Calculated properties

formula, space group, functional, remark, theoretical E_gap [eV], measured
Cs4LiSiO4, I-4, DFT (PBE), -, 0.00, -
Sr2CuFeO5, Pmmm, r2SCAN+U, -, 0.00, -
CsAsO3, R-3, hybrid DFT (HSE06), -, 4.33, -
Rb2PdAs2, Cmcm, hybrid DFT (HSE06), -, 1.57, -
HoAuSi, P63mc, DFT (r2SCAN), 4f levels left out, 0.00, -
OsRh2Ir2, I4/mmm, DFT (r2SCAN), -, 0.00, -
ZnGaON, P3m1, hybrid DFT (HSE06), -, 2.64, -
rubidium metazirconate, C2/m, DFT (r2SCAN), -, 4.16, -
ilmenite-type lithium metatantalate, -, DFT (r2SCAN), -, 5.00, LiTaO3 (R3c): band gap = 4.8 eV
Sr3Sn4Te7, R3, hybrid DFT (HSE06), -, 1.52, -
Hf2Br6Cl, P-1, hybrid DFT (HSE06), -, 1.24, -
thallous nitrite, Amm2, hybrid DFT (HSE06), -, 2.17, -
TlBiCl6, C2/m, DD-RSH-CAM with spin-orbit coupling, -, 2.98, -
cubic antiperovskite Ca3GeO, Pm-3m, DFT (r2SCAN), -, 0.24, "Ca3GeO (Imma): band gap = 0.8 eV (powder, diffuse reflectance)"
tetragonal CsPb2Cl5, -, DD-RSH-CAM with spin-orbit coupling, -, 5.19, "optical gap = 4.46 eV (powder, diffuse reflectance onset)"
melilite-type Ca2Al2GeO7, -, DFT (r2SCAN), -, 4.48, -